Computed values

crystal; space group; system; theory; remark; result; expt.
Ba3Hf2SnO9; P4/mmm; -; MACE-MPA-0 (machine-learned potential); -; B0 149 GPa; -
TaNb2C3; Immm, #71; under biaxial strain of +1% in the (001) plane; DFT-PBEsol; -; "density of electronic states g(E) within roughly 0.2 eV on either side of the Fermi level 0.338 states/eV per atom; strain energy Es 4.877 meV atom⁻¹; mean in-plane normal stress in the tension-positive convention 6.649 GPa"; -
InGa2B2As5; I-4m2, #119; -; PET-MAD-S 1.6 (machine-learned potential); -; E_form -0.08 eV/atom; -
Na2Mg2CS; P4mm, #99; -; DFT-PBEsol; -; "density 2.137 g/cm^3; average nearest-neighbor distance ⟨dNN⟩ 2.444 angstrom; lattice constant a 4.082 angstrom; c lattice constant 6.468 angstrom; mean bond length between the Mg site and its 2 nearest neighbours 2.211 angstrom"; -
W3MoO12; P4; -3.6% biaxial strain in the (100) plane, other dimensions held; PET-MAD-S 1.6 (machine-learned potential); -; "strain energy Es 22.18 meV atom⁻¹; mean in-plane normal stress in the tension-positive convention -8.028 GPa"; -
Ti3Se4Te2; P-3m1; on the lattice of Ti3S4Te2; DFT (LDA); -; density of electronic states g(E) within roughly 0.2 eV on either side of the Fermi level 0.458 states/eV per atom; -
ordered Zn0.75Hg0.25Te; P6_3mc, #186; -; DFT-PBEsol; -; lowest optical phonon frequency at Γ (imaginary shown as negative) 25.78 cm-1; -
TiTaW2Mo4; R-3m, #166; under biaxial strain of +1% in the (0001) plane; SevenNet-0 (machine-learned potential); -; volume per atom 16.3 Å³/atom; -
Mg2ZnO3; C2/m; -2% biaxial strain in the (001) plane; DFT-PBEsol; -; "lowest optical phonon frequency at Γ (imaginary shown as negative) 144.6 cm-1; mean electronic dielectric constant ε∞ 3.736; static refractive index n(0) averaged over directions 1.933"; -
GeTe; F-43m, #216; -; rVV10; -; volume per atom 38.8 Å³/atom; GeTe (Fm-3m): volume = 27.27 Å³/atom (diffraction)
ordered AlSe0.5S0.5; P-6m2, #187; -; PBE+D3(BJ); -; harmonic mean of the directional hole effective masses 0.506 m0; -
Mg2Zn4SSe5; P3m1; +1.6% biaxial strain in the (0001) plane; MACE-MPA-0+D3(BJ) (machine-learned potential); -; "strain energy Es 4.062 meV atom⁻¹; mean in-plane normal stress in the tension-positive convention 1.700 GPa"; -
TaAl5; R-3c; +0.75% uniaxial strain along [0001]; DFT-r2SCAN; -; density of electronic states g(E) within roughly 0.4 eV on either side of the Fermi level 0.258 states/eV per atom; -
K3B2Nb3O12; P31m, #157; under biaxial strain of +1.6% in the (0001) plane; PBE0@PBE; -; calculated minimum direct band gap 4.745 eV; -
RhAgCu; P3m1, #156; -; DFT-PBEsol; -; calculated band gap Eg 0.00 eV; -
KV2InF10; Pmma, #51; -; DFT-r2SCAN; -; calculated gap between occupied and unoccupied bands at the sampled k-points (may overestimate the band gap, reported as 0 below 0.1 eV) 1.69 eV; -
Li2CuNbO4; P-6m2; -; AM05; -; density of electronic states g(E) within roughly 0.2 eV on either side of the Fermi level 0.279 states/eV per atom; -
GaAs; R-3m; -; CHGNet 0.3.0 (machine-learned potential); -; volume per atom 24.7 Å³/atom; GaAs (F-43m): volume = 22.59 Å³/atom (diffraction)
ordered Cd0.25Zn0.75S; P3m1, #156; under biaxial strain of +3% in the (0001) plane; PBE0@PBE; -; calculated minimum direct band gap 3.304 eV; Cd0.25Zn0.75S (alloy, P63mc): band gap = 3.2 eV (film, optical absorption)
Ti2NbN3; P-3m1; -0.5% biaxial strain in the (0001) plane; PET-OMat-S (machine-learned potential); -; "strain energy Es 0.584 meV atom⁻¹; mean in-plane normal stress in the tension-positive convention -1.903 GPa"; -
InBN2; P3m1, #156; -; PET-OMAD-S (machine-learned potential); without LO-TO splitting; ω_max(Γ) 1132 cm-1; -
antifluorite K2Te; -; +3.6% shear deformation between [001] and [110]; DFT-PBE; -; static dielectric constant κ 6.3; -
Ba3Sc2S6; I4/mmm; -; DFT-PBE; -; E_form -2.10 eV/atom; -
GeBiInSe4; -; sheet; DFT-PBE; -; "average nearest-neighbor distance ⟨dNN⟩ 2.742 angstrom; distance between the outermost atomic planes 10.14 angstrom; lattice constant a 4.057 angstrom; b 7.118 angstrom; mean bond length between the In site and its 3 nearest neighbours 2.756 angstrom"; -